According to r2SCAN+rVV10, Co1 Nb2 S4 [Pc] has a V/N of 18 A^3/atom. At the HSE06 level, Cu3 K2 P1 Se1 [R3m] shows a V/N of 28 A^3/atom. According to PBE, SrTl2 [P63/mmc] has a V/N of 33 A^3/atom. Experiment gives it a volume of 30.53 Å³/atom (diffraction). At the r2SCAN level, Cd1 Mg1 O2 [P4/mmm] shows a V/N of 12 A^3/atom. According to r2SCAN, Fe2 Ga1 H4 Mn1 O8 [P2_1] has a V/N of 8 A^3/atom. According to r2SCAN, Cu1 Li5 N2 [Immm] has a V/N of 11 A^3/atom. At the PBE level, Ba1 Pd2 Sb2 [I4/mmm] shows a V/N of 25 A^3/atom. According to HSE06, Br1 Cs5 I4 [I4/m] has a V/N of 58 A^3/atom.